First-principles data

| compound | symmetry | case | observed | method | remark | result |
|---|---|---|---|---|---|---|
| Zr3Rh3Ga | Cmcm, orthorhombic | - | - | r2SCAN | - | ρph(300 K) along the best-conducting direction (r2SCAN) 32.17 μΩ·cm; ratio of the largest to the smallest principal resistivity calculated with r2SCAN 4.42; phonon-limited resistivity at 77 K from the Ziman formula (r2SCAN) 12.13 μΩ·cm; temperature coefficient of the phonon-limited resistivity at 300 K in r2SCAN 0.350 % per K; Drude relaxation time at 300 K (r2SCAN) 6.5 fs; ħω_p (r²SCAN) 3.42 eV |
| RhBr3 | P63/mcm, hexagonal | - | RhBr3 (monoclinic, C2/m): density 5.56 g/cm³ | r2SCAN+U+rVV10 | - | mass density 5.20 g/cc; E_compound − E_competing phases 55 meV atom⁻¹ |
| HfMoO4 | C2/m | - | - | r2SCAN | - | mass density 8.19 g/cc; E_compound − E_competing phases 121 meV atom⁻¹; cohesive energy Ec 6.73 eV per atom |
| ZnInSbTe | R3m, rhombohedral | - | - | HSE06+D3 | - | calculated direct band gap 1.16 eV; mass density 5.82 g/cc; E_compound − E_competing phases 45 meV atom⁻¹ |
| KTbTe4 | P4/nbm, tetragonal | (001) face | - | r2SCAN | may be polar | surface energy 0.6 J/m^2 |
| ErMnAl | Imma, orthorhombic | - | - | r2SCAN | 4f moments left out | net magnetic moment μ 0.0 μ_B/atom |
| Bi2CoFeO6 | P4mm | - | - | r2SCAN | - | mass density 7.96 g/cc; E_compound − E_competing phases 34 meV atom⁻¹; cohesive energy Ec 4.46 eV per atom |
| MnPdSO6 | P-31c, trigonal | - | - | r2SCAN+U | - | largest local moment 4.28 μ_B; volume magnetization μ0M 0.00 T; energy of the lowest non-ferromagnetic order relative to the ferromagnetic state -4 meV per magnetic atom |
| HgP2 | P63/mmc, hexagonal | - | - | Boltzmann transport with scattering in proportion to the density of states (r2SCAN's bands fitted to HSE06's, with spin-orbit coupling) | - | undoped Seebeck coefficient at 600 K (scattering rate proportional to the DOS) 164 uV/K; S (n-type, 10²¹ cm⁻³, 600 K, 1/τ ∝ DOS) -29 uV/K; S (p-type, 10²¹ cm⁻³, 600 K, 1/τ ∝ DOS) -5 uV/K |
| In3Te2Se2 | R-3m, rhombohedral | - | - | G₀W₀@r2SCAN | - | quasiparticle band narrowing at the Fermi energy (G₀W₀ on top of r²SCAN) -5 %; occupied bandwidth from G₀W₀ on top of r²SCAN 7.16 eV; quasiparticle renormalization factor Z at EF from G₀W₀ on top of r²SCAN 0.704 |
| Tl6TeO12 | R-3, rhombohedral | - | - | time-dependent r2SCAN | - | TDDFT principal electron energy-loss peak position 20.9 eV |
| Mg3CdSe4 | Pmn21, orthorhombic | - | - | r2SCAN | - | compression modulus 50 GPa |
| Mn3Ru | Fm-3m, cubic | - | - | r2SCAN | - | net magnetic moment μ 1.1 μ_B/atom |
| Y3InO6 | Ia-3, cubic | - | Y1.5In0.5O3 (alloy, Ia-3): band gap 4.7 eV (film, UV-vis transmission) | HSE06 | - | calculated direct band gap 4.10 eV |
| HfZr3O8 | P1, triclinic | - | - | the Bethe-Salpeter equation (on r2SCAN's bands) | - | lowest singlet exciton binding energy from the Bethe–Salpeter equation 0.650 eV; energy of the lowest singlet exciton relative to the lowest triplet 50.7 meV; lowest bright exciton oscillator strength for optimally polarised light 0.9 per nm³; total oscillator strength of the lowest bright exciton 0.31 per nm³; energy spacing from the lowest singlet exciton (S1) to the first nondark one 0.000 meV; splitting between the lowest singlet and the lowest bright exciton 32 meV |
| La2Fe2Te5 | Cmc21, orthorhombic | (010) face | - | r2SCAN | - | IP 5.0 eV |
| Sc3NiSn2 | Pnma, orthorhombic | - | - | r2SCAN+rVV10 | - | G 47 GPa; E 119 GPa |
| CaZn(CO3)2 | R-3, rhombohedral | - | density 3.45 g/cm³ (minrecordite, given as specific gravity) | rev-vdW-DF2 | - | mass density 3.47 g/cc; E_compound − E_competing phases 2 meV atom⁻¹ |
| SrCaGa4O8 | Imm2, orthorhombic | - | - | r2SCAN | - | net magnetic moment μ 0.0 μ_B/atom |
| CaNiF6 | R-3, rhombohedral | - | - | r2SCAN+U+rVV10 | - | compression modulus 38 GPa |
| Ba3Ca4 | I4/mmm, tetragonal | - | - | r2SCAN | - | mass density 2.60 g/cc; cohesive energy Ec 2.03 eV per atom; electronic density of states at the Fermi level N(EF) 1.11 per eV per atom |
| HgCd3S4 | P-43m | - | - | Boltzmann equation in r2SCAN+rVV10 | - | off-diagonal share of the lattice thermal conductivity at 300 K from r2SCAN Boltzmann transport 5.93 %; max-to-min anisotropy ratio of the phonon thermal conductivity at 300 K from r²SCAN BTE calculations 1.00; lowest directional κL at 300 K (r2SCAN, phonon BTE) 2.01 W/mK; mean relative phonon linewidth at 300 K (BTE, r2SCAN) 2.54 %; isotropically averaged lattice contribution to the thermal conductivity at 300 K (vdW-corrected r2SCAN) 2.01 W/mK |
| BiSc3(BO3)4 | R3 | - | - | r2SCAN | - | mass density 4.37 g/cc; E_compound − E_competing phases 0 meV atom⁻¹; cohesive energy Ec 6.61 eV per atom |
| Nb9Mo7 | Pm-3m, cubic | - | - | phonons alone in r2SCAN, at 300 K | - | electron MFP at 300 K (r²SCAN, incl. SOC correction if any) 12.6 nm; phonon-limited electrical resistivity at 300 K 5.67 μΩ·cm |
| BaPtAs2 | Cmcm, orthorhombic | - | - | r2SCAN+rVV10 | - | mass density 8.65 g/cc; E_compound − E_competing phases 13 meV atom⁻¹; cohesive energy Ec 4.60 eV per atom; electronic density of states at the Fermi level N(EF) 0.31 per eV per atom |
| MgZn2S3 | Cmc21 | - | - | Boltzmann equation in r2SCAN+rVV10 | - | off-diagonal share of the lattice thermal conductivity at 300 K from r2SCAN Boltzmann transport 0.94 %; max-to-min anisotropy ratio of the phonon thermal conductivity at 300 K from r²SCAN BTE calculations 1.17; smallest principal value of the lattice thermal conductivity tensor at 300 K from r²SCAN with van der Waals interactions 14.56 W/mK; mean relative phonon linewidth at 300 K (BTE, r2SCAN) 1.35 %; isotropic average of the lattice thermal conductivity tensor at 300 K (Boltzmann transport, r2SCAN meta-GGA) 15.70 W/mK |
| Pb3Bi2Se6 | R-3m, rhombohedral | - | - | HSE06 | - | calculated direct band gap 0.77 eV |
| TiAl2 | Cmmm | - | TiAl2 (I41/amd): density 3.512 g/cm³ (X-ray density) | r2SCAN | - | mass density 3.59 g/cc; E_compound − E_competing phases -17 meV atom⁻¹; cohesive energy Ec 4.42 eV per atom; electronic density of states at the Fermi level N(EF) 0.36 per eV per atom |
| Dy2Fe15Co2C | C2/m, monoclinic | - | - | r2SCAN | 4f moments left out | largest local moment 2.88 μ_B; volume magnetization μ0M 1.84 T; absolute DOS spin polarization at EF 34 %; energy of the lowest non-ferromagnetic order relative to the ferromagnetic state 82 meV per magnetic atom |
| NOCl | P21/c | - | - | rev-vdW-DF2 | - | volume per atom 19 Å^3/atom |
| Cd3BeTe4 | P-43m, cubic | - | - | HSE06 | - | calculated direct band gap 2.03 eV |
| orthorhombic ZnSiN2 | Pna21, orthorhombic | - | - | HSE06 | - | optical dielectric constant 4.61; min. optical phonon freq. (Γ point) 147 cm^-1; highest optical phonon frequency for q → 0 including the nonanalytic term 1035 cm^-1 |